{"formula": "FeSb2", "sg": "Pnnm", "xc": "DFT (r2SCAN)", "mean atomic volume [Å³ per atom]": 21, "measured": "volume = 20.32 Å³/atom (diffraction)"}
{"formula": "Rb₈Fe₂O₇", "sg": "P2₁/c, no. 14", "xc": "DFT (r2SCAN)", "mean atomic volume [Å³ per atom]": 21}
{"formula": "NiFeSe₂", "sg": "P4/nmm, no. 129", "xc": "DFT (r2SCAN)", "mean atomic volume [Å³ per atom]": 21}
{"formula": "AgBiSeBr₂", "sg": "Cmc2₁, no. 36", "xc": "HSE06+D3", "mean atomic volume [Å³ per atom]": 26}
{"formula": "Rh₂Pt₇B", "sg": "R3m, no. 160", "xc": "DFT-PBE", "mean atomic volume [Å³ per atom]": 14}
{"formula": "NbTeSe", "sg": "Pmma, no. 51", "xc": "r2SCAN+D4", "mean atomic volume [Å³ per atom]": 25}
{"formula": "CsSrThF7", "sg": "Imm2", "xc": "hybrid DFT (HSE06)", "mean atomic volume [Å³ per atom]": 20}
{"formula": "Eu₂ZrNb₂O₁₀", "sg": "C2/c, no. 15", "xc": "DFT (r2SCAN)", "mean atomic volume [Å³ per atom]": 12}
{"formula": "LuAgTe₂", "sg": "P3m1, no. 156", "xc": "r2SCAN+rVV10", "mean atomic volume [Å³ per atom]": 31}
{"formula": "Mn₃FeGaS₆", "sg": "P6₃, no. 173", "xc": "DFT (r2SCAN)", "mean atomic volume [Å³ per atom]": 22}
{"formula": "Tl₂NiCoCl₆", "sg": "P4/mmm, no. 123", "xc": "r2SCAN+U+rVV10", "mean atomic volume [Å³ per atom]": 23}
{"formula": "RbInSnI₆", "sg": "Imma, no. 74", "xc": "r2SCAN+rVV10", "mean atomic volume [Å³ per atom]": 52}
{"formula": "KCu₃S₂", "sg": "P-3m1, no. 164", "xc": "hybrid DFT (HSE06)", "mean atomic volume [Å³ per atom]": 25, "measured": "KCu3S2 (C2/m): volume = 18.23 Å³/atom (diffraction)"}
{"formula": "Y₅Ni₄", "sg": "Immm, no. 71", "xc": "DFT (r2SCAN)", "mean atomic volume [Å³ per atom]": 22}
{"formula": "LiMnO₃", "sg": "C2/m, no. 12", "xc": "hybrid DFT (HSE06)", "mean atomic volume [Å³ per atom]": 10}
{"formula": "potassium bicarbonate (KHCO₃)", "sg": "P-1, no. 2", "xc": "r2SCAN+rVV10", "mean atomic volume [Å³ per atom]": 12}